Calculated properties

Rb2AgCuCl6 [#139] / HSEsol / calculated band gap 0.4 eV
MnAs2O5 [#1] / r2SCAN+U / calculated band gap 3.0 eV
NbCoPt2 [#139], double counting: fixed, kelvin: 600 / PBEsol+DMFT at 600 K with a fixed double counting / magnetic ions' share of the states at the poorer edge of the gap by DMFT, taken as 0 if there is no gap or a wide band sets it 0.0 %
B-type Gd2O3 / r2SCAN+rVV10 / formation energy -3.8 eV/atom [observed: formation enthalpy = -1815.6 kJ/mol (monoclinic, 298 K)]
AlSi4C4N [R3m] / HSEsol / calculated least direct gap 3.42 eV / density 3.28 g/cm³ / energy above competing phases 28 meV/atom
Ce3Mo2N6 [I4/mmm] / r²SCAN / calculated band gap 0.0 eV
CuPdF6 [#5] / HSE06 / calculated least direct gap 2.60 eV
high-temperature hexagonal BaAl2O4 / r2SCAN+U ΔSCF, scaled to measurement / energy of Eu²⁺'s lowest 4f-5d absorption 2.95 eV / energy of Eu²⁺'s 5d-4f emission 2.35 eV
HgAu2S2 [#4] / r²SCAN / volume 24 Å³/atom
chalcopyrite LiInS2 [I-42d] / PBE / magnetic moment 0.0 μB/atom
CsHg4Sb3 [#123] / r²SCAN / formation energy -0.1 eV/atom
Cs2MgI2Br2 [#139] / r2SCAN+rVV10 / calculated band gap 3.8 eV
CsTlAgF6 [#119] / r²SCAN / formation energy -2.0 eV/atom
KMnSb [#129] / r²SCAN / largest atomic moment 4.27 μB / magnetisation 0.00 T / lead of parallel spins over the best other order -272 meV per magnetic atom [observed: ordered moment = 4 μB (for Mn, give or take 0.1, at 11 K, by neutron diffraction, on a powder)]
BaAuBO3 [#11] / r²SCAN / magnetic moment 0.0 μB/atom
Rb3Sb7 [#161] / r2SCAN+rVV10 / volume 42 Å³/atom
NaAgHfF6 [#174] / HSE06 / calculated band gap 5.5 eV
TaBr2F2 [#7] / r2SCAN+rVV10 / formation energy -2.0 eV/atom
Li3As [#225] / r2SCANh / magnetic moment 0.0 μB/atom
WReB4 [#51] / r²SCAN / magnetic moment 0.0 μB/atom
Sc2Co3Si [P63/mmc] / r²SCAN / shear modulus 65 GPa / Young's modulus 169 GPa
RaOs2O6 [#38] / r²SCAN / magnetic moment 0.0 μB/atom
Ca3CoMn6O16 [#8] / r²SCAN / calculated band gap 1.4 eV
Fe3O4 [#109] / r²SCAN / volume 10 Å³/atom [observed: Fe3O4 (Fd-3m): volume = 10.51 Å³/atom (14 K, diffraction)]
BeZr6Cl12 [#148] / r2SCAN+rVV10 / calculated band gap 1.2 eV
TlInBr2 [Pmma] / HSE06 / calculated band gap 1.8 eV
RhSbAs [#198] / PBE / density 8.23 g/cm³ / energy above competing phases 153 meV/atom / cohesive energy 4.14 eV/atom / states at Fermi level 0.65 per eV per atom [observed: RhSbAs (arsenopyrite, P21/c): density = 8.55 g/cm³ (298 K)]
Ca2ScRuO6 [P21/c] / r²SCAN / calculated band gap 1.0 eV
Zr2Nb4Al4C9 [R-3m], no spin / r²SCAN / volume 12 Å³/atom
ZnV2O4 [#88] / r2SCANh / band gap by r2SCANh 2.09 eV / excess of the least direct gap over the band gap by r2SCANh 0.14 eV
ThNi2 [#141] / r²SCAN / calculated band gap 0.0 eV
MgIrIn2 [#63] / r²SCAN / formation energy -0.3 eV/atom